Computed values

Formula; Space group; Case; experiment; Functional; Formation energy [eV atom⁻¹]
ZrNI; #166; -; -; vdW-DF3-opt2; -1.53
Mg2NF; I41/amd; -; -; r²SCAN; -2.02
LuSI; #59; -; -; r2SCAN+rVV10; -2.00
Pd6As2P; #139; -; -; BEEF-vdW; -0.29
Pb2ZnSi2O7; P-421m; -; -; vdW-DF3-opt2; -2.20
PbY3B; #221; -; -; r²SCAN; -0.56
rutile-type PdF2; P42/mnm; -; formation enthalpy = -495 kJ/mol (at 298 K, by solution calorimetry); r²SCAN; -1.41
Al6SmSr; #187; -; -; r²SCAN; -0.32
Al2SrGeO6; #2; -; -; r²SCAN; -2.89
Sr2Na5Sb3; #139; -; -; r²SCAN; -0.81
Na4MgHgF8; P-1; -; -; r2SCAN+rVV10; -2.85
KBrO3; P213; -; KBrO3 (R3m): formation enthalpy = -360.2 kJ/mol, or -0.7466 eV/atom (298 K); r²SCAN; -0.65
LiClO3; R-3; -; LiClO3 (phase not stated): formation enthalpy = -369 kJ/mol (298 K); rev-vdW-DF2; -0.75
Ca3Ag3K2Br11; #8; -; -; r2SCAN+rVV10; -1.64
Ca2NCl; #166; -; -; r²SCAN; -1.83
ScRe2; P63/mmc; -; -; GGA-PBE; -0.34
AgNaRb2H4; #82; -; -; r²SCAN; -0.17
TaMoO10P2; #85; -; -; r²SCAN; -2.50
pyrite-type NiS2; #205; spin polarisation off; NiS2 (Pa-3): formation enthalpy = -0.491 eV/atom (298 K); r2SCAN+rVV10; -0.35
Al3Ga2; #164; -; -; r²SCAN; 0.07
CuAl7As8; F-43m; -; -; r²SCAN; -0.47
Pd5B; #63; -; -; r²SCAN; -0.17
Ir4LiCsSi4; #99; -; -; GGA-PBE; -0.46
Pt5Th; #191; -; -; r2SCAN+rVV10; -0.84